TiNbN2 (C2/m); AM05 (remark: without LO-TO splitting); top zone-centre optical mode: 597 1/cm
CdCr2S4 thiospinel, +1% biaxial strain parallel to (001); PET-OMat-S (machine-learned potential); average volume per atom: 19.7 Å³ per atom; vs experiment: unstrained CdCr2S4 (Fd-3m): volume = 19.05 Å³/atom (diffraction)
GeSiO4 (P63), -1.5% biaxial strain in the (0001) plane; DFT-PBE; average volume per atom: 16.6 Å³ per atom
MgZn2Se3 (P3m1); DFT (r2SCAN); E_f: -1.04 eV/atom
PbSe (P63/mmc); GFN1-xTB (tight binding); Debye temperature from elastic constants: 233.4 K; vs experiment: PbSe (Fm-3m): Debye temperature = 156 K (0 K)
ZrPN3 (Amm2), in the unit cell of TiPN3; hybrid DFT (HSE06); computed direct gap Eg,dir: 1.942 eV
HfZrSiGeO8 (I-4m2), +1.2% biaxial strain parallel to (001); DFT-PBE; average volume per atom: 11.8 Å³ per atom
HfZr2O6 (C2); DFT (r2SCAN); computed direct gap Eg,dir: 5.130 eV
KLaHf2O6 (P4/mmm); DFT-PBEsol (remark: doubtful); direction-averaged hole mass mh (harmonic mean): 1.557 m0
In2AlAs3 (I-4m2), -3% uniaxial deformation along [110]; DFT-PBEsol; strain energy: 3.936 meV atom⁻¹; longitudinal stress in uniaxial tension (+) or compression (−): -1.530 GPa
1:2 ordered perovskite Ba3MgNb2O9, pressurized to 2.5 GPa; DFT-PBEsol; average volume per atom: 13.3 Å³ per atom; vs experiment: Ba3MgNb2O9 (P-3m1) at ambient pressure: volume = 13.65 Å³/atom (diffraction)
rock salt AgBr (Fm-3m), +0.5% biaxial strain parallel to (111); DFT-PBEsol; effective mass of electrons: 0.18 m0; vs experiment: unstrained AgBr (Fm-3m): electron mass = 0.287 m_e (polaron)